Within PBEsol, ordered Ta₀.₅Nb₁.₅Ni in Amm2 is found to have a ΔH_f of -0.12 eV atom⁻¹.

Within rVV10, UNI in P4/nmm is found to have a V/N of 24.5 Å3/atom. Experimentally, UNI (P4/nmm) has a volume of 24.43 Å³/atom (diffraction).

Within vdW-DF3-opt1, WZn2Ag in P4/mmm is found to have a ΔH_f of 0.11 eV atom⁻¹.

Within TM, W₂IrNi in Pmmm is found to have a V/N of 14.0 Å3/atom.

YAlSe₃ in P3m1 was studied in PBE0, where its theoretical direct band gap equals 2.517 eV.

RhPt₂Al₂ in P3̄m1 was studied in r²SCAN+SOC, where its V/N equals 15.0 Å3/atom.

Lu₂Zr₂S₇ in Fd3̄m was studied in SevenNet-l3i5 (machine-learned potential), where its minimum optical phonon frequency ω_min at the Γ point (imaginary modes negative) equals -29.78 cm^-1.

Within rVV10, Sn₂PtSe₆ in P3̄1m ((0001) in-plane biaxial strain of +0.75%) is found to have a V/N of 25.9 Å3/atom.

Within PET-OMAD-S (machine-learned potential), PtIn2 in Fm-3m (-2.4% biaxial strain in the (111) plane) is found to have an E_strained − E_unstrained of 9.422 meV atom⁻¹ and a direction-averaged in-plane stress σ_ip (positive for tension) of -2.836 GPa.

CaAgSi₃ in I4mm was studied in MS0, where its mean density of states in a window of roughly ±0.2 eV centred on E_F equals 0.202 states/eV per atom.

Si6GeC5 in P31m (+3% shear strain between [1-100] and [0001]) was studied in HSE06, where its minimum optical phonon frequency ω_min at the Γ point (imaginary modes negative) equals 188.6 cm^-1.

ordered ScCuGe₀.₅Sn₀.₅ in P3m1 was studied in PET-OMAD-S (machine-learned potential), where its ΔH_f equals -0.64 eV atom⁻¹.

Within HISS, TiOs₂Sn in Fm3̄m (keeping the TiOs₂Ge lattice) is found to have a minimum optical phonon frequency ω_min at the Γ point (imaginary modes negative) of 230.6 cm^-1.

KScS2 in R-3m was studied in PET-OMAD-S (machine-learned potential), where its minimum optical phonon frequency ω_min at the Γ point (imaginary modes negative) equals 117.3 cm^-1, its mean κ_lat (T = 300 K) equals 5.295 W m-1 K-1, its lattice thermal conductivity perpendicular to the c axis at room temperature equals 6.109 W m-1 K-1, its κ_ph ∥ c at room temperature equals 3.666 W m-1 K-1 and its direction-averaged lattice contribution to the thermal conductivity at room temperature with every element isotopically pure equals 5.340 W m-1 K-1.

TiSeHI in R3m was studied in LDA, where its theoretical direct band gap equals 1.365 eV.

Within r2SCAN, ordered MgSe₀.₅Te₀.₅ in R3̄m (uniaxial strain ε = +0.5% along [11̄00]) (remark: without LO-TO splitting) is found to have a highest optical phonon frequency at Γ of 307 cm^-1.